* Fe3Ni4 (C2/m), (0 0 1) facet, 17.4 Å thick: DFT-PBE work function 4.57 eV
* TiSi (Cmmm), (0 1 0) facet, 8.1 Å thick: DFT-PBE work function 3.60 eV
* TaWC (P3m1), (11-20) facet, 9.2 Å thick: DFT-PBE work function 3.97 eV
* Pb2CGe (R3m), (11-20) facet, 4.9 Å thick: r2SCAN+SOC work function 4.18 eV
* Ir2Pd3 (Immm), (0 0 1) facet, 20.3 Å thick: DFT-PBEsol work function 5.01 eV
* HfIn (Pnma), (0 1 0) facet, 4.1 Å thick: DFT-PBE (remark: doubtful) work function 3.98 eV
* Nb2Mo3 (C2/m), (1 0 0) facet, 6.5 Å thick: DFT-PBEsol work function 3.76 eV
* 2H-TaS2 (P63/mmc), sheet, 4 layers: PBE+D3(BJ) work function 5.94 eV [experimental value: TaS2 (P63/mmc): work function = 5.6 eV]
* Cu, (0001)-oriented film, roughly 14 angstroms thick: DFT (LDA) work function 5.12 eV
* HfCoNiSi2 (I-4m2), (1 0 0) facet, 7.4 Å thick: DFT-PBEsol work function 4.51 eV
* Nb2CN (R-3m), (10-10) facet, 3.6 Å thick: DFT-PBEsol work function 3.54 eV
* Ag3Cd (P63/mmc), (0001) surface, 9.6 Å film: DFT-r2SCAN work function 4.57 eV